Calculated properties

r2SCAN meta-GGA predicts that Sc₄Hf₃O₁₂ (space group No. 2) has a volume of 11.6 Å³ per atom. r²SCAN+U predicts that BiNi₂BP₂O₁₀ (space group No. 11) has a volume of 10.8 Å³ per atom. In experiments on it, the volume is 10.81 Å³/atom (293 K, diffraction). r²SCAN+rVV10 predicts that ZnInAlS4 (space group R3m) has a volume of 20.9 Å³ per atom. r2SCAN meta-GGA predicts that Mg₄Pd₃Cu (space group No. 166) has a volume of 15.6 Å³ per atom. r²SCAN+U gives Sr₄SnN₄ (space group No. 2) a volume of 19.3 Å³ per atom. r2SCAN meta-GGA gives Y₅GaS₄ (space group No. 87) a volume of 22.1 Å³ per atom. r2SCAN meta-GGA gives ReNi₂ (space group No. 71) a volume of 11.8 Å³ per atom. GGA-PBEsol gives epsilon-FeSi-type NiSi a volume of 11.2 Å³ per atom. Experimentally, NiSi (Pnma) has a volume of 12.09 Å³/atom (diffraction).